Ta2Nb2Ru in #166 by r2SCAN -> volume per atom 16.9 Å^3/atom
GdPdAl in P-62m by r2SCAN -> formation energy per atom -0.85 eV/atom
HgCd2Te2Se in #36 by r2SCAN+rVV10 -> calculated bandgap 0.59 eV
Sr15Cu8SnIr8O48 in #1 by r2SCAN+U -> volume per atom 12.3 Å^3/atom
B20 MnGe, (210) face by r2SCAN -> surface energy per unit area 1.00 J/m^2
AgHgPO4 in #43 by r2SCAN -> ρ 6.99 g cm⁻³, energy relative to the most stable decomposition products 9 meV per atom, cohesive energy (E_coh) 3.99 eV/atom
Ba3ZrO5 in #140 by r2SCAN+rVV10 -> formation energy per atom -3.16 eV/atom
CaNbO4 in #2 by r2SCAN -> ρ 3.86 g cm⁻³, energy relative to the most stable decomposition products 67 meV per atom, cohesive energy (E_coh) 6.18 eV/atom
Nb4V2Si5 in Ibam, (010) surface by r2SCAN -> surface energy per unit area 2.15 J/m^2
La6WO12 in R-3 by PBEsol -> incompressibility 133 GPa
Zn4Se3S in R3m, interstitial Co by the study of a defect (r2SCAN, against HSE06's band edges) -> defect formation enthalpy at mid-gap EF under the growth conditions most favourable to the defect 1.81 eV, midgap interstitial formation energy E_form relative to the elemental phase 1.81 eV
Zn2PtO4 in Imma by the study of doping limits (r2SCAN, against HSE06's band edges) -> n-type pinning energy below the CBM 0.772 eV, p-type doping limit above the VBM 0.36 eV
Lu16V15SbO64 in #119 by r2SCAN -> volume per atom 12.8 Å^3/atom
Ag2HgGeTe4 in I-4 by the study of doping limits (r2SCAN+rVV10, against HSE06's band edges) -> n-type pinning energy below the CBM 0.27 eV, p-type doping limit above the VBM 0.03 eV
pyrochlore Gd2Ti2O7, (110) face by r2SCAN -> surface energy per unit area 1.24 J/m^2
Li2O in #225 by HSE06 -> calculated bandgap 6.66 eV [experiment: band gap = 8.0 eV]
Sc4Ga3Si in #25 by r2SCAN -> direction-averaged CLTE at room temperature (full QHA with r2SCAN) 11.1 ×10⁻⁶ K⁻¹, r²SCAN fraction of the positive part of CTE(300 K) compensated by modes with γi < 0 0.00 %
MgZnSn2As4 in #82, (001) face by r2SCAN -> surface energy per unit area 0.75 J/m^2
Bi7FeAl8(BO3)16 in C2 by r2SCAN -> volume per atom 13.6 Å^3/atom
Li4SrCu2 in Cmmm, (010) surface by the study of adsorption in HSE06+D4 (starting from r2SCAN's structures) -> hydrogen adsorption energy E_ads at the HSE06-D4 level -0.79 eV, adsorption energy E_ads of CO calculated using HSE06 with the D4 dispersion correction -1.29 eV, E_ads(H) − E_ads(CO) (HSE06+D4) 0.50 eV
fcc Ir in Fm-3m, (111) surface by RPBE -> Ead of H using RPBE -0.31 eV, Ead of O using RPBE 0.90 eV, RPBE adsorption energy difference E_ads(H) − E_ads(O) -1.21 eV
C14 ZrAl2 in #194 by r2SCAN -> volume per atom 17.6 Å^3/atom
Hf3NiGe3 in #12, (10-1) face, spin polarization neglected by PBEsol -> surface energy per unit area 1.98 J/m^2
PtAg5 in #189 by r2SCAN -> shear modulus 35 GPa, Young modulus 96 GPa
Rb2TiAs2O8 in #62 by r2SCAN -> volume per atom 18.4 Å^3/atom
Cu2HgSiTe3Se in #8 by r2SCAN+rVV10 -> elongation of the Wulff shape 1.04, flatness of the equilibrium crystal shape 1.131, Wulff area ratio A_{hkl}/A_total for the dominant form 29 %
RbLaO2 in R-3m by HSE06 -> frequency of the most intense IR-active phonon with the HSE06 hybrid functional 187 cm-1, band strength A of the most intense infrared absorption with the HSE06 hybrid functional 2149 km/mol per formula unit, volume-normalized sum of all IR mode intensities calculated with HSE06 34.83 km/mol per Å³, HSE06-calculated ratio of the strongest infrared line's strength to the summed strength of all lines 78 %, maximum phonon frequency ω_max at Γ (HSE06, no NAC) 423 cm-1
La5AsS4 in #139 by r2SCAN+rVV10 -> magnetization M 0.00 μ_B/atom
ScRh4Si2 in #62, (410) face by r2SCAN (remark: on (410), next to Rh and Sc) -> r2SCAN activation energy for dissociation of adsorbed N2 2.16 eV, Ea(N2(g) dissociative adsorption, r2SCAN) 1.16 eV, E_ads(dissociated N2, adjacent fragments, r2SCAN) -0.41 eV, r2SCAN saddle-point energy for N2 dissociation 1.160 eV
Sr4Nb2O9 in #176 by r2SCAN -> magnetization M 0.00 μ_B/atom
Sr(AsF6)2 in #115 by HSE06+D3 -> calculated bandgap 8.25 eV
Ni6GeSi in #123, (112) face, spin polarization neglected by r2SCAN -> electron work function 5.02 eV